Calculated properties

MoSSe [P-3m1], ultrathin sheet, number of layers: 3 by HSE03 → computed band gap 1.11 eV [lab value: MoSSe (P3m1): optical gap 1.68 eV (film, 1 layer, photoluminescence)]